Computed values

## Re6RhB [No. 187]
r²SCAN results
bulk modulus: 371 GPa

## CuCrO4 [No. 15]
r2SCAN+U results
shear modulus: 37 GPa
Young's modulus: 89 GPa

## LuVBi2 [I4/mmm]
r2SCAN+rVV10 results
volume: 26.2 Å³ per atom

## Th2CoC2 [No. 139]
r2SCAN+rVV10 results
largest atomic moment: 1.44 μB
magnetisation: 0.00 T
size of the spin polarisation at Fermi level: 0.00 %
lead of parallel spins over the best other order: -26.2 meV per magnetic atom

## sillimanite (Al2SiO5) [Pnma]
r²SCAN results
volume: 10.4 Å³ per atom
observed: volume = 10.37 Å³/atom (diffraction)

## As2Se3 [No. 12]
r2SCAN+D4 results
volume: 24.6 Å³ per atom
observed: As2Se3 (P21/c): volume = 25.62 Å³/atom (diffraction)

## CoS [No. 205]
r²SCAN results
net magnetic moment: 0.00 μB per atom

## Sr2Ta2O5(SO4)2 [No. 64]
r²SCAN results
density: 4.84 g/cm³
cohesive energy: 5.90 eV/atom